{"formula": "hexagonal Na₂ThF₆", "sg": "P6̄2m", "xc": "HSE", "computed band gap [eV]": 9.01}
{"formula": "FeS", "sg": "P321", "xc": "r²SCAN", "ΔHf [eV/atom]": -0.49, "observed": "FeS (phase not stated): formation enthalpy -100.5 kJ/mol (298 K)"}
{"formula": "triclinic Mn₂VMoO₆", "sg": "P1", "xc": "r2SCAN+U", "cell volume per atom [Å^3/atom]": 10.9}
{"formula": "triclinic Co₂B₂O₅", "sg": "P1̄", "xc": "r²SCAN", "computed band gap [eV]": 1.44}
{"formula": "orthorhombic BaCo₂S₃", "sg": "Cmcm", "xc": "r²SCAN", "crystallographic density Dx [g/cc]": 4.40, "cohesive energy per atom [eV/atom]": 4.49}
{"formula": "YMnAs", "sg": "P4/nmm", "xc": "r²SCAN", "crystallographic density Dx [g/cc]": 6.20, "cohesive energy per atom [eV/atom]": 4.35, "N(EF) [per eV per atom]": 0.536}
{"formula": "trigonal Rh₂MoO₆", "sg": "P3̄1m", "xc": "r²SCAN", "cell volume per atom [Å^3/atom]": 10.4, "observed": "Rh2MoO6 (P42/mnm): volume 10.68 Å³/atom (diffraction)"}
{"formula": "tetragonal Sr₂TiVO₆", "sg": "P4/mmm", "xc": "r²SCAN", "crystallographic density Dx [g/cc]": 5.28, "energy relative to the most stable decomposition products [meV per atom]": 5, "cohesive energy per atom [eV/atom]": 6.24, "N(EF) [per eV per atom]": 0.15}
{"formula": "RaBa2AsAt3", "sg": "Pmmm", "xc": "r²SCAN", "cell volume per atom [Å^3/atom]": 49.4}
{"formula": "BaCuSb", "sg": "P63/mmc", "xc": "GGA-PBEsol", "crystallographic density Dx [g/cc]": 6.38, "N(EF) [per eV per atom]": 0.115}
{"formula": "triclinic Lu₂NbO₅(OH)", "sg": "P1̄", "case": "no spin", "xc": "r²SCAN", "crystallographic density Dx [g/cc]": 8.02, "cohesive energy per atom [eV/atom]": 6.61}
{"formula": "MgAgAs-type ErPtSb", "xc": "r2SCAN+rVV10", "remark": "4f levels left out", "computed band gap [eV]": 0.41}
{"formula": "UCoSi", "sg": "Pnma", "xc": "r²SCAN", "remark": "the magnetic order is undecided", "maximum local moment m_max [μB]": 1.81, "saturation magnetisation μ_0M_s [T]": 0.00, "magnitude of the spin polarisation of the Fermi-level density of states [%]": 0.0}
{"formula": "tetragonal Sr₂FeTiO₆", "sg": "P4/mbm", "xc": "r²SCAN", "total magnetic moment per atom [μ_B/atom]": 0.39}
{"formula": "Gd2MgPd2", "sg": "P4/mbm", "xc": "r²SCAN", "remark": "the magnetic order is undecided", "maximum local moment m_max [μB]": 7.11, "saturation magnetisation μ_0M_s [T]": 1.53, "magnitude of the spin polarisation of the Fermi-level density of states [%]": 28, "energy advantage of parallel spin alignment over the best alternative arrangement [meV per magnetic atom]": 0.0}
{"formula": "orthorhombic Tl₂CuBeF₆", "sg": "Cmcm", "xc": "r²SCAN", "total magnetic moment per atom [μ_B/atom]": 0.10}
{"formula": "trigonal HfW₂O₈", "sg": "P3̄m1", "xc": "r2SCANh", "total magnetic moment per atom [μ_B/atom]": 0.00}
{"formula": "monoclinic Cd₄GeS₆", "sg": "Cc", "xc": "HSEsol", "computed band gap [eV]": 2.37, "observed": "band gap 2.49 eV (single crystal, direct, photocurrent quantum yield spectra)"}
{"formula": "orthorhombic CaMgGe", "sg": "Pnma", "xc": "r²SCAN", "shear modulus of elasticity [GPa]": 43, "elastic modulus [GPa]": 101}
{"formula": "Cs2Hg3Te4", "sg": "P42/mbc", "xc": "r2SCAN+rVV10", "ΔHf [eV/atom]": -0.60}
{"formula": "trigonal Tl₂HfF₆", "sg": "P3̄m1", "xc": "HSE", "computed smallest direct band-gap energy Eg,dir [eV]": 6.25}
{"formula": "hexagonal Cr₅Si₃B", "sg": "P6₃/mcm", "case": "no spin", "xc": "GGA-PBE", "crystallographic density Dx [g/cc]": 5.93, "cohesive energy per atom [eV/atom]": 4.83, "N(EF) [per eV per atom]": 1.22}
{"formula": "Th2Mn2Ge2C", "sg": "C2/m", "xc": "r²SCAN", "ΔHf [eV/atom]": -0.60}
{"formula": "NiH", "sg": "Fm-3m", "xc": "r²SCAN", "total magnetic moment per atom [μ_B/atom]": 0.00}
{"formula": "Mn3Fe3O8", "sg": "R-3m", "xc": "r²SCAN", "ΔHf [eV/atom]": -1.86}
{"formula": "trigonal TlAuS₂", "sg": "P3₁21", "xc": "r2SCAN+rVV10", "total magnetic moment per atom [μ_B/atom]": 0.00}
{"formula": "Li(NH3)Cl", "sg": "P21", "xc": "r2SCAN+rVV10", "computed electronic band gap of an unsupported layer [eV]": 5.40}
{"formula": "tetragonal La₂InTe₄", "sg": "I4̄2d", "xc": "HSE", "computed band gap [eV]": 0.00}
{"formula": "cubic Cs₂TlFeF₆", "sg": "Fm3̄m", "xc": "r2SCAN+U", "ΔHf [eV/atom]": -2.73}
{"formula": "Cs3Au3As2", "sg": "Cmce", "xc": "HSE", "computed smallest direct band-gap energy Eg,dir [eV]": 1.85}
{"formula": "tetragonal NaLi₂Mg₃N₃", "sg": "I4̄m2", "xc": "r²SCAN", "total magnetic moment per atom [μ_B/atom]": 0.00}
{"formula": "triclinic RbMn₂O₃(OH)", "sg": "P1̄", "xc": "r2SCAN+U+rVV10", "ΔHf [eV/atom]": -1.75}